DFT results

rhombohedral Mn3TiO6 (space group R3, No. 146) by r²SCAN+rVV10 -> formation enthalpy -2.43 eV atom⁻¹
RbPbCl3 (space group Pnma) by r²SCAN+rVV10 -> calculated minimum direct energy gap 2.99 eV
RbNiBr3 (space group P63/mmc) by r²SCAN+rVV10 -> net magnetization 0.00 μB per atom
orthorhombic BeHF (space group Cmc2_1, No. 36) by r²SCAN+rVV10 -> formation enthalpy -1.74 eV atom⁻¹
WCl3 (space group P63/mcm) by r²SCAN+U+rVV10 -> crystallographic density Dx 4.77 g/cm3
tetragonal Ni2Te (space group P4/nmm, No. 129) by r²SCAN+rVV10 -> formation enthalpy -0.04 eV atom⁻¹
TiMnBe (space group Cmcm) by r²SCAN+rVV10 -> volume per atom 12.4 Å^3/atom
TbSb (space group Fm-3m) by PBE -> volume per atom 30.1 Å^3/atom; vs expt.: volume 29.36 Å³/atom (diffraction)
triclinic Ga5Al(BO3)6 (space group P-1, No. 2), gap: G0W0, wavelength: 265, thickness: 500 by r²SCAN with independent particles and G0W0's gap -> spread in the absorption edge across light polarizations 0.78 eV, linear absorption coefficient at a wavelength of 265 nm 0.00 per μm, high-frequency dielectric constant ε∞ in the independent-particle approximation 3.02, Abbe value 90.2
BaMnO2 (space group P41212) by r2SCAN -> maximum local magnetic moment 3.82 μ_B, magnetization 0.00 T, ferromagnetic stabilization energy relative to the lowest competing magnetic order -69 meV per magnetic atom
GeS2 (space group I-42d) by r²SCANh -> net magnetization 0.00 μB per atom
rhombohedral Li2ZnO2 (space group R-3m, No. 166) by r2SCAN -> volume per atom 11.3 Å^3/atom
rhombohedral NBT (NaBiTi2O6) (space group R-3, No. 148) by r²SCAN+rVV10 -> shear modulus 38 GPa, E 94 GPa
cubic ordered Zr0.5Ti0.5F3 (space group Fm-3m, No. 225) by PBE -> net magnetization 0.25 μB per atom
Ra2OI2 (space group Cm) by r²SCAN+rVV10 -> net magnetization 0.00 μB per atom
orthorhombic CuTiSnS4 (space group Imma, No. 74) by r2SCAN -> maximum local magnetic moment 0.39 μ_B, magnetization 0.00 T, Fermi-level spin polarization magnitude 0.0 %, ferromagnetic stabilization energy relative to the lowest competing magnetic order -5 meV per magnetic atom
cubic Zr2TcCo (space group Fm-3m, No. 225) by r2SCAN -> formation enthalpy -0.39 eV atom⁻¹
MnRhPtZn (space group F-43m) by r2SCAN -> compression modulus 187 GPa
rhombohedral YNiAl4Ge2 (space group R-3m, No. 166) by r2SCAN -> net magnetization 0.00 μB per atom
orthorhombic ordered CoI0.5Br2.5 (space group Fdd2, No. 43) by r²SCAN+rVV10 -> crystallographic density Dx 5.36 g/cm3, signed distance to the hull of all other phases (positive above) 57 meV per atom, atomization energy per atom 2.76 eV atom⁻¹
rhombohedral Cs2P3 (space group R-3c, No. 167) by HSE06 -> calculated band gap Eg 1.67 eV
tetragonal TaW3As (space group P4/nmm, No. 129), NM calculation by r2SCAN -> volume per atom 16.4 Å^3/atom
tetragonal Mn2NiAl2 (space group I4/mmm, No. 139) by r2SCAN -> net magnetization 0.00 μB per atom
triclinic Cs6Fe4O9 (space group P1, No. 1) by r²SCAN+rVV10 -> formation enthalpy -1.74 eV atom⁻¹
monoclinic dimanganese trioxide (Mn2O3) (space group C2/c, No. 15) by r²SCAN+rVV10 -> maximum local magnetic moment 3.21 μ_B, ferromagnetic stabilization energy relative to the lowest competing magnetic order -66.6 meV per magnetic atom; vs expt.: Mn2O3 (Pbca): ordered moment 4.2 μB (for Mn, 2 K, neutron powder diffraction)
monoclinic Li5Mn4O10 (space group C2, No. 5) by r²SCAN+U -> volume per atom 8.9 Å^3/atom
monoclinic NbSeBr2 (space group C2/m, No. 12) by HSE06 -> calculated band gap Eg 1.41 eV
monoclinic Li2FeO3 (space group C2, No. 5) by r²SCAN+U -> volume per atom 8.6 Å^3/atom
Ra2TiTcO6 (space group Fm-3m) by r²SCAN+U -> crystallographic density Dx 8.55 g/cm3
rhombohedral lead fluoride iodide (PbIF) (space group R-3m, No. 166) by r²SCAN+rVV10 -> net magnetization 0.00 μB per atom
rhombohedral Na2CrMoS4 (space group R-3m, No. 166) by r2SCAN -> formation enthalpy -1.13 eV atom⁻¹
AuGaO2 (space group R-3m) by HSE06 -> volume per atom 12.0 Å^3/atom